high-pressure rhombohedral KO3Cl was studied in MACE-MPA-0 (machine-learned potential) (remark: doubtful: it relaxed to a cell whose proportions differ from the given one's by over 8%), where its volume equals 18.9 Å³/atom. Measurements on KO3Cl (P21/m) find a volume of 17.05 Å³/atom (diffraction).
orthorhombic NbPSe(0 0 1) (space group No. 71) (18.6 Å thick film) was studied in LDA, where its work function equals 5.20 eV.
Within r2SCAN+D3(BJ), a neutral vacant gallium site (next to 1 As and 3 P) in rhombohedral In3Ga2P2As3 (space group No. 160) (30-atom supercell, referenced to the pure elements) (remark: doubtful: it includes the strain energy of another functional's geometry) is found to have a formation energy of 3.64 eV.
Within PBE+D3(BJ), a sheet of TiSnS4 (space group C2/m) (2 layers) is found to have a cleavage energy of 0.41 J/m2.
A sheet of In2SeS (space group P3m1) (4 layers) was studied in PBE+D4 (remark: doubtful), where its ionization energy equals 5.48 eV.
Within PBE+D3(BJ), substitutional gold in Ag (12.5% Au substitution) (remark: doubtful: the k-mesh, or the interpolation on it, may be too coarse) is found to have a density of states within about 0.4 eV of the Fermi level of 0.287 states/eV per atom.
trigonal In2GaAs3 (space group No. 156) was studied in PBEsol, where its volume equals 26.4 Å³/atom.
triclinic SnSiGeO6 (space group No. 1) was studied in r2SCAN, where its density equals 4.053 g/cm³, its mean distance to the nearest neighbour equals 1.698 Å, its lattice constant a equals 4.878 Å, its lattice constant b equals 5.185 Å, its lattice constant c equals 5.756 Å and its mean distance from Si to its 4 nearest neighbours equals 1.628 Å.